Calculations on Zn₃TeO₆ (C2/c) with hybrid DFT (HSE06) yield a computed electronic band gap of 3.22 eV.
With DFT (r2SCAN), we obtain for In₄Si (P3̄) a volumetric mass density of 6.47 g/cm^3, a cohesive energy of the solid of 2.81 eV atom⁻¹ and a total DOS at the Fermi energy of 0.39 per eV per atom.
With r2SCAN0, we obtain for CsPO₃ (Pma2) an enthalpy of formation of -2.44 eV atom⁻¹. Measurements on CsPO3 (P21/c) find a formation enthalpy of -1241 kJ/mol (298.15 K, National Bureau of Standards evaluation).
With r2SCAN+rVV10, we obtain for Ca₃Y₂Bi₃ (P6₃/mcm) an enthalpy of formation of -0.91 eV atom⁻¹.
With r2SCAN+U, we obtain for AgFe5O8 (P4332) a computed lowest direct bandgap of 1.74 eV.
Calculations on Co₃TaO₆ (R3) with r2SCAN+U yield a net magnetic moment μ of 0.00 Bohr magnetons per atom.
With DFT (r2SCAN), we obtain for LaYMgO₄ (P2₁/c) a computed electronic band gap of 3.97 eV.
With DFT (r2SCAN), we obtain for K₂CuMn₂(SeH)Se₃ (Aem2) a bulk modulus of 25 GPa.
With r2SCAN+rVV10, we obtain for Ni₃GeS₅ (P3̄m1) an enthalpy of formation of -0.45 eV atom⁻¹.
Calculations on Ba₃V₄Ag₃ (Cmcm) with DFT (r2SCAN) yield an enthalpy of formation of 0.06 eV atom⁻¹.
Calculations on Ba2CuSe3 (P21/c) with hybrid DFT (HSE06) yield a cell volume per atom of 30.1 Å³ per atom.
Calculations on Lu2ZrO5 (P-1) (no spin) with DFT (r2SCAN) yield an enthalpy of formation of -3.81 eV atom⁻¹.
With r2SCAN+rVV10, we obtain for Ti₄CO₂ (I4/mmm) a net magnetic moment μ of 0.00 Bohr magnetons per atom.
With DFT (r2SCAN), we obtain for NaBiReTcO6 (R3) a computed lowest direct bandgap of 0.50 eV.
With DFT (r2SCAN), we obtain for the (112) Sc₃RuC₄ surface (Immm) a work function Φ of 3.50 eV.
Calculations on Sr₃La₃Al₃Ti₂ReO₁₈ (Cm) with hybrid DFT (HSE06) yield a largest atomic magnetic moment of 1.40 μB, a Js of 0.00 T and an E(lowest non-FM order) − E(FM) of -36 meV per magnetic atom.